Simulation summary

In the lab, LuOI (P4/nmm) shows a volume of 22.80 Å³/atom (293 K, diffraction). When LuOI (R-3m, no. 166) is calculated with r2SCAN+rVV10, the atomic volume is 22 Å³ per atom. When TiAlSi (Cmcm, no. 63) is calculated with PBEsol, at 300 K with vibrations, the PBEsol volume at room temperature including vibrational effects is 14.89 Å³ per atom. We ran r2SCAN+rVV10 on BiI2Cl (Immm) and found that its atomic volume is 39 Å³ per atom. We ran r2SCAN+U on Ac2CoFeO6 (C2/m) and found that its magnetization M is 0.5 μB per atom. We ran r²SCAN on antiperovskite Ni3CdC (Pm-3m) and found that its intrinsic resistivity at 300 K is 93 micro-ohm cm. Experimentally, Tl2Te (C2/c) has a volume of 32.68 Å³/atom (293 K, diffraction). We ran HSE06+D3 on Tl2Te (P63/mmc, no. 194) and found that its atomic volume is 35 Å³ per atom. We ran r²SCAN on LiRaF3 (P63/mmc, no. 194) and found that its crystallographic density Dx is 7.11 g/cm^3, its energy relative to the most stable decomposition products is -21 meV atom⁻¹ and its atomization energy per atom is 4.87 eV atom⁻¹. When Cs2InBrF4 (P4/mmm, no. 123) is calculated with the Bethe-Salpeter equation (on r2SCAN's bands), the lowest singlet exciton binding energy from the Bethe–Salpeter equation is 0.586 eV, the E(first bright exciton) − E(S1) is 466 meV and the E(S1) − E(T1) is 2.2 meV. When NaPbSeBr (P4/nmm, no. 129) is calculated with r²SCAN, the optical dielectric constant calculated with r2SCAN is 8.29. When CuThCl (P-3m1, no. 164) is calculated with optB86b-vdW, the crystallographic density Dx is 7.41 g/cm^3, the energy relative to the most stable decomposition products is 79 meV atom⁻¹ and the D(EF) is 0.84 per eV per atom. We ran PBEsol on SrAgBi2O6 (Cmmm, no. 65) and found that its E_form is -1.3 eV atom⁻¹. We ran phonons alone in r2SCAN, at 300 K on AuCu3-type ThSn3 (Pm-3m, no. 221) and found that its electron MFP at room temperature is 5.2 nm. We ran r2SCAN+rVV10 on Zr5RuSn2 (I4/mcm, no. 140) (remark: the magnetic order is undecided) and found that its magnetization M is 0.1 μB per atom. When CaIr2SiP (I4mm, no. 107) is calculated with PBEsol, the crystallographic density Dx is 10.08 g/cm^3 and the D(EF) is 0.30 per eV per atom. We ran r²SCAN on Li2BaSiTe4 (I-42m, no. 121) and found that its atomic volume is 32 Å³ per atom. We ran r²SCAN on K2TlAlS4 (I-4) and found that its minimum directional electron effective mass is 0.67 m0, its electron effective mass in the heaviest direction is 0.75 m0, its m*_DOS,e is 0.63 m0, its energy of the next band above the CBM at the same k-point, relative to the CBM is 2.48 eV, its minimum energy separation to the next conduction band for states near the CBM is 2.37 eV and its splitting between the spin-up and spin-down conduction band minima is 0.00 eV. When Cu2ZnSiSe4 (I-4) is calculated with r2SCAN, averaged at 300 K, the average hole effective mass is 0.89 m0. We ran a learned potential, harmonic, on a structure that the potential relaxed and DFT didn't on Ta2NiH2 (I4cm) (element: H) and found that its lowest zone-center optical phonon frequency (MLIP, imaginary shown as negative) is 85 cm⁻¹, its ML-potential frequency of the top Gamma-point phonon excluding the LO shift is 1380 cm⁻¹, its lowest vibrational wavenumber among modes that double the unit cell (machine-learned force field, negative when imaginary) is 65 cm⁻¹, its imaginary soft-mode frequency from an ML potential (most negative value, 0 if none) is 0 cm⁻¹, its upper limit of the phonon spectrum predicted by an ML potential is 1380 cm⁻¹ and its average phonon frequency from a machine-learning interatomic potential is 575 cm⁻¹. When RaPtHgIn2 (I4mm) is calculated with r2SCAN+rVV10, the magnetization M is 0.0 μB per atom. When LiSi6S (R-3m, no. 166) is calculated with r2SCAN+rVV10, the magnetization M is 0.0 μB per atom. When cristobalite-type PON (I212121, no. 24) is calculated with HSE06, the magnetization M is 0.0 μB per atom. When BiInTeSe2 (R3m) is calculated with HSE06 with spin-orbit coupling, the energy gap Eg from the HSE06 hybrid functional with spin–orbit interaction is 0.27 eV, the valence-band-edge spin splitting calculated with HSE06 is 0.000 meV, the HSE06 valence-band-edge Rashba constant is 0.00 eV Å, the conduction-band-edge spin splitting calculated with HSE06 is 162 meV, the CBM Rashba splitting coefficient calculated with HSE06 is 1.53 eV Å and the single-axis share of the spin texture at the conduction band minimum in HSE06 is 50 %. When Ge2SiH (P1, no. 1) is calculated with HSE06, the calculated lowest direct bandgap is 1.11 eV. We ran the Bethe-Salpeter equation (on r2SCAN's bands) on SiCl2 (Pnma, no. 62) and found that its lowest singlet exciton binding energy from the Bethe–Salpeter equation is 1.104 eV, its E(first bright exciton) − E(S1) is 1 meV, its total oscillator strength of the lowest bright exciton is 1.61 per nm³, its lowest bright exciton oscillator strength for optimally polarised light is 4.8 per nm³ and its E(S1) − E(T1) is 230.0 meV.